Task: estimate the PBE result for HfNb2O6 [C222, No. 21].
Answer: volume 24 Å3/atom

Q: What does PBE+D3(BJ) give for HfZr2TaSe8 [P2/m, No. 10] (-2.4% strain applied along the [001] axis)?
A: The volume is 23 Å3/atom.

Task: estimate the r2SCAN result for SnMoS2Se2 [Cm, No. 8] (remark: doubtful: it includes the strain energy of another functional's geometry).
Answer: enthalpy of formation -0.4 eV/atom

Task: estimate the PBEsol result for MgCdHgTe3 [P3m1, No. 156].
Answer: bulk modulus B0 40 GPa

Task: estimate the PBEsol result for K4Br3Cl [Im-3m, No. 229].
Answer: volume 29 Å3/atom

Task: estimate the PET-MAD-S 1.6 (machine-learned potential) result for Ga2AlNSb2 [I-4m2, No. 119].
Answer: enthalpy of formation 0.1 eV/atom

Q: What does PBE give for AgSbZr2O6 [P4/mmm, No. 123]?
A: The calculated direct gap Eg,dir is 1.152 eV.

Task: estimate the MACE-MPA-0 (machine-learned potential) result for NiMo [Pm-3m] (on the lattice of NiFe) (remark: without LO-TO splitting).
Answer: maximum zone-center phonon frequency (no LO-TO splitting) 221 1/cm

Task: estimate the PBE result for Ni4PdCuSn2 [R-3m, No. 166].
Answer: mean density of states in a window of roughly ±0.2 eV centred on EF 0.600 states/eV per atom

Task: estimate the rev-vdW-DF2 result for MoSeTe [P-6m2, No. 187].
Answer: effective mass of electrons 0.70 mₑ

Task: estimate the MACE-MPA-0 (machine-learned potential) result for rhombohedral CsGeI3.
Answer: bulk modulus B0 11 GPa

Task: estimate the PBEsol result for ferroelectric LiNbO3 [R3c, No. 161] (starting from the R3c structure).
Answer: energy relative to the C2/m phase -49.48 meV atom⁻¹

Task: estimate the r2SCAN result for Au3In2Ag [C2/m] (at 4 GPa).
Answer: mean density of states in a window of roughly ±0.2 eV centred on EF 0.263 states/eV per atom

Task: estimate the r2SCAN result for W2TiRuO8 [Cm, No. 8].
Answer: mean density of states in a window of roughly ±0.4 eV centred on EF 0.266 states/eV per atom

Q: What does r2SCAN give for CdTe [P63/mmc, No. 194]?
A: The density of states at the Fermi level is 0.169 states/eV per atom, the mean Fermi speed is 3.968 10⁵ m/s and the energy relative to wurtzite is 191.5 meV atom⁻¹.

Task: estimate the PBE+U result for Li6VCr2F18 [P-3m1, No. 164].
Answer: lattice parameter along the a axis 8.713 angstrom and cell parameter along the c axis 4.488 angstrom

Q: What does LDA give for BaCaF4 [P4/mmm, No. 123] ((001) biaxial strain, ε∥ = +3%, ε⊥ = 0)?
A: The effective mass of electrons is 0.57 mₑ.

Q: What does PBE give for AlScSi2O7 [C2, No. 5] (remark: doubtful)?
A: The harmonic average of the effective mass of holes over crystal directions is 2.696 mₑ.

Task: estimate the PET-OMAD-S+D3(BJ) (machine-learned potential) result for ZrTiI8 [P2, No. 3].
Answer: bulk modulus B0 19 GPa

Q: What does r2SCAN give for Sr2OCl2 [Cmmm] (at 6 GPa)?
A: The effective mass of electrons is 0.60 mₑ.

Q: What does PBEsol give for TiN?
A: The ρ_calc is 5.528 g cm⁻³, the ⟨dNN⟩ is 2.102 angstrom, the lattice parameter along the a axis is 4.205 angstrom and the avg. NN distance at the Ti site (6 neighbors) is 2.102 angstrom.
Experiment gives it a density of 5.4 g/cm³ (face-centred cubic, 298 K) and a = 4.23 Å.

Task: estimate the PBEsol result for a 2D form of NbSSe (strained +1.5% along both in-plane axes).
Answer: ⟨dNN⟩ 2.510 angstrom, out-of-plane distance between the outermost atoms 3.187 angstrom, d_min(S–first shell) 2.461 angstrom and first-shell S bond distance (max.) 2.461 angstrom

Q: What does MACE-MPA-0+D3(BJ) (machine-learned potential) give for cubic K2SnBr6 (-0.75% (001) biaxial strain)?
A: The volume is 32 Å3/atom.

Task: estimate the GFN1-xTB (tight binding) result for GeCSi4N8 [R3m, No. 160].
Answer: mean density of states in a window of roughly ±0.4 eV centred on EF 0.212 states/eV per atom

Q: What does SevenNet-l3i5 (machine-learned potential) give for WMoGe2Si2 [Cm, No. 8] (-2% (010) biaxial strain)?
A: The strain energy Es is 11.31 meV atom⁻¹ and the half-trace of the in-plane stress tensor (compression negative) is -6.437 GPa.

Task: estimate the rev-vdW-DF2 result for a 2D form of CaH4ZnO4 (strained -0.5% along both in-plane axes).
Answer: strain energy Es 0.224 meV atom⁻¹ and average in-plane stress (tensile positive) -0.361 N/m

Q: What does optB88-vdW give for TcN [P63/mmc, No. 194]?
A: The enthalpy of formation is -0.1 eV/atom.

Q: What does LDA give for MnZnAsF [P3m1, No. 156] (under 6 GPa pressure)?
A: The volume is 17 Å3/atom.

Task: estimate the PBE result for marcasite RuP2.
Answer: ρ_calc 6.139 g cm⁻³, ⟨dNN⟩ 2.287 angstrom, lattice parameter along the a axis 5.140 angstrom, unit-cell edge length b 5.920 angstrom, cell parameter along the c axis 2.899 angstrom and avg. NN distance at the P site (4 neighbors) 2.344 angstrom
Experimentally, RuP2 (Pnnm) has a density of 6.26 g/cm³ (loellingite, 298 K) and a = 5.117, b = 5.891, c = 2.871 Å (diffraction, on the paper's own axes).

Task: estimate the PBE+D3(BJ) result for MgZnBr4 [P2/m].
Answer: volume 26 Å3/atom

Task: estimate the PBEsol result for Zn4S2SeTe [Pmm2, No. 25] (-3% (010) biaxial strain).
Answer: lattice parameter along the a axis 3.861 angstrom, unit-cell edge length b 4.079 angstrom, cell parameter along the c axis 10.79 angstrom, ρ_calc 5.198 g cm⁻³, ⟨dNN⟩ 2.368 angstrom and d_min(Se–first shell) 2.404 angstrom

Task: estimate the LDA result for Cd4MnS5 [R3m, No. 160] (-3% (0001) biaxial strain).
Answer: lattice parameter along the a axis 3.917 angstrom, cell parameter along the c axis 50.70 angstrom, ρ_calc 4.918 g cm⁻³, ⟨dNN⟩ 2.427 angstrom, d_min(S–first shell) 2.312 angstrom and first-shell S bond distance (max.) 2.482 angstrom